DFT results

Q: What does r2SCAN meta-GGA give for TiRh3B (Pm-3m)?
A: The computed band-gap energy is 0.0 eV.

Q: What does r2SCANh give for ZnB2Se4 (I-4)?
A: The computed band-gap energy is 3.2 eV.

Task: estimate the HSE06 hybrid DFT result for Ra2SbI (R-3m).
Answer: computed band-gap energy 1.7 eV

Q: What does HSE06 hybrid DFT give for Cs6K20NaF27 (Fm-3m)?
A: The computed band-gap energy is 7.6 eV.

Task: estimate the HSE06 hybrid DFT result for Ba3BeZr6Cl18 (R-3c).
Answer: computed band-gap energy 1.7 eV

Task: estimate the HSE06 hybrid DFT result for BeAl2SiAs4 (I-42m).
Answer: computed band-gap energy 1.8 eV

Q: What does DFT (PBE) give for Lu2(CN2)3 (P6/mmm)?
A: The computed band-gap energy is 2.8 eV.

Task: estimate the HSE06 hybrid DFT result for K2CuMnCl6 (Pbam).
Answer: computed band-gap energy 0.4 eV

Task: estimate the HSE06 hybrid DFT result for Ba2HfSnO6 (R-3m).
Answer: computed band-gap energy 4.6 eV

Q: What does HSE06 hybrid DFT give for Cs2Ni3S4 (Fddd)?
A: The computed band-gap energy is 2.4 eV.

Q: What does r2SCAN meta-GGA give for MoCo2B4 (Immm)?
A: The computed band-gap energy is 0.0 eV.

Task: estimate the DFT (PBE) result for BaTm2NiO5 (Immm) (remark: 4f levels left out).
Answer: computed band-gap energy 0.9 eV

Task: estimate the r2SCAN meta-GGA result for GdAuAl4Ge2 (R-3m).
Answer: computed band-gap energy 0.0 eV

Q: What does HSE06 hybrid DFT give for Ba2LaTaO6 (P21)?
A: The computed band-gap energy is 5.5 eV.

Task: estimate the r2SCAN meta-GGA result for RaCeO3 (Imma).
Answer: computed band-gap energy 2.5 eV

Q: What does r2SCAN meta-GGA give for Ba2GaSi3 (R32)?
A: The computed band-gap energy is 0.0 eV.

Q: What does HSE06 hybrid DFT give for TiNF (Pbcm)?
A: The computed band-gap energy is 2.1 eV.

Q: What does r2SCAN+rVV10 give for LaAlN2 (I-42d)?
A: The computed band-gap energy is 2.5 eV.

Task: estimate the HSE06 hybrid DFT result for RbY2F7 (Cmmm).
Answer: computed band-gap energy 8.8 eV

Task: estimate the rev-vdW-DF2 result for IrSeI (C2/m).
Answer: computed band-gap energy 0.6 eV

Q: What does HSEsol give for Ba2SrTeO6 (C2/m)?
A: The computed band-gap energy is 5.5 eV.

Q: What does r2SCAN meta-GGA give for AgNbO3 (silver niobium oxide) (R-3)?
A: The computed band-gap energy is 2.7 eV.
When AgNbO3 (Pbcm) is measured, the optical gap is 2.8 eV (roughly, at an unstated temperature, by optical absorption, on a polycrystal).

Task: estimate the r2SCAN0 result for Fr2NaLaCl6 (Fm-3m).
Answer: computed band-gap energy 7.5 eV

Q: What does r2SCAN+rVV10 give for beta-rubidium oxalate?
A: The computed band-gap energy is 3.4 eV.

Task: estimate the r2SCAN meta-GGA result for KCuO (Cmcm).
Answer: computed band-gap energy 1.3 eV

Task: estimate the HSE06 hybrid DFT result for KNaPb2Se3 (Cc).
Answer: computed band-gap energy 1.8 eV

Task: estimate the r2SCAN+rVV10 result for Ti6Cu2Te (Fmmm).
Answer: computed band-gap energy 0.0 eV

Task: estimate the DFT (PBE) result for Cu2SeS3 (R-3).
Answer: computed band-gap energy 0.0 eV

Q: What does HSE06 hybrid DFT give for AuTe2Cl (Cmcm)?
A: The computed band-gap energy is 0.3 eV.

Task: estimate the HSE06 hybrid DFT result for KTlCl2 (R-3m).
Answer: computed band-gap energy 4.7 eV

Task: estimate the HSE06 hybrid DFT result for PdSeS (P21).
Answer: computed band-gap energy 1.4 eV
Experimentally, PdSeS (PdS2 type) has a band gap of 0.65 eV.

Task: estimate the r2SCAN meta-GGA result for ZrNbF8 (Cmmm).
Answer: computed band-gap energy 1.4 eV